1. CuPd2Nb in P4/mmm, No. 123: HISS (remark: doubtful: it relaxed to a cell whose proportions differ from the given one's by over 8%) lowest ω_opt(Γ) (< 0 if imaginary) 113.4 1/cm
2. pyrite-type TiO2 in Pa-3: vdW-DF3-opt2 volume per atom 9.6 Å^3/atom [experiment: TiO2 (P42/mnm): volume 10.39 Å³/atom (300 K, diffraction)]
3. CuAl2-type diiron boride, P = 8 GPa: DFT-LDA electronic density of states near the Fermi level (within about 0.2 eV) 1.031 states/eV per atom, spin polarisation near the Fermi level 17.79 %, largest local spin magnetic moment μ_spin 0.996 Bohr magnetons [experiment: Fe2B (tetragonal CuAl2-type, I4/mcm) at ambient pressure: ordered moment 1.9 μB (for Fe)]
4. Ga5P2As2Sb in Imm2, No. 44: r2SCAN+D4 (remark: doubtful: it includes the strain energy of another functional's geometry) formation energy per atom -0.39 eV per atom
5. pseudocubic Si3P4 in P-43m, No. 215, (110) in-plane biaxial strain of +1.5%, no out-of-plane cell relaxation: HSE06 hybrid DFT computed VBM–CBM gap 1.07 eV
6. Fr3HBrCl in C2/m: DFT (PBEsol) compression modulus 11 GPa
7. antiperovskite lithium oxybromide in Pm-3m, No. 221: DFT (PBEsol) computed lowest direct band-gap energy E_dir 4.304 eV
8. K2SCl6 in Fm-3m, No. 225: vdW-DF-C09 volume per atom 23.5 Å^3/atom
9. Y2C3N6 in C2/m, No. 12: DFT (PBEsol) computed lowest direct band-gap energy E_dir 2.551 eV
10. trimanganese silicide (Mn3Si) in P4/mmm, No. 123: r2SCAN+SOC total magnetic moment per atom 0.00 μB/atom
11. InKSe2 in I-4m2, No. 119: AK13 effective mass of electrons 0.39 m0
12. FeMn2Ti3 in P4/mmm, No. 123: r2SCAN meta-GGA (remark: doubtful; without LO-TO splitting) highest optical phonon frequency at Γ 277 1/cm
13. CdMgSSe in P3m1, No. 156, under biaxial strain of +3% in the (0001) plane: DFT-LDA computed VBM–CBM gap 1.17 eV
14. ordered GeI0.75Br1.25 in Cm, No. 8: r2SCAN+rVV10 mean interatomic distance between iodine and its 3 nearest neighbouring atoms 3.001 angstrom, mean interatomic distance between bromine and its 3 nearest neighbouring atoms 2.840 angstrom
15. Tl5CuY in P4/mmm, No. 123, same cell size and shape as YCuIn5: HSEsol computed VBM–CBM gap 0.00 eV
16. gamma′-Co3Nb: r2SCAN meta-GGA lowest ω_opt(Γ) (< 0 if imaginary) 197.0 1/cm